the chromium telluride Cr2Te3 in P-31c (biaxial ε∥ = +2%, (0001) plane) was studied in PBEsol, where its V/N equals 24.2 Å3/atom. When unstrained Cr2Te3 (P-31c) is measured, the volume is 24.27 Å³/atom (diffraction).